Simulation summary

crystal	symmetry	system	expt.	functional	theoretical E_gap [eV]
Mo2CuRh	P4/mmm	-	-	MS2	0.0
ZrAu	Pmma	-	-	DFT (LDA)	0.0
orthorhombic AlNi2Pt2Co4Si3	Fmm2	-	-	DFT-PBEsol	0.0
monoclinic VCsSe2	C2/c	-	-	DFT-HSE06	0.9
triclinic AlAgGeSeS3	P1	-	-	WC	1.7
tetragonal Pt3Ti2Mg	P4/mmm	-	-	DFT-HSE06	0.0
CsYIn2I4Br2	P1	+1% uniaxial strain along [001]	-	GW (G0W0 from r2SCAN)	3.9
orthorhombic CdBeO2	Pmn2_1	-	-	PBEsol+D3(BJ)-ATM	1.2
AlB2N3	P3m1	-0.5% uniaxial strain along [11-20]	-	DFT-HSE06	4.4
MoP2	Cmc21	-	band gap = 0 eV (orthorhombic Cmc21, metallic, no gap)	DFT-PBEsol	0.0
monoclinic In2Cu2MgS5	Cm	+1.5% biaxial strain in the (010) plane	-	DFT-PBEsol	0.0
MgH2	Pnma	-	-	DFT-HSE06	2.9
monoclinic ZnAu2SiS2Te2	C2	-	-	DFT-HSE06	1.8
trigonal GaInSeTe	P3m1	-1% biaxial strain in the (0001) plane	-	HSE06+D3	1.1
orthorhombic MoO3	Pbcm	-	MoO3 (Pnma): band gap = 2.9 eV	HISS	3.2
tetragonal Ba2HFBr2	P-4m2	-	-	DFT-PBEsol	3.6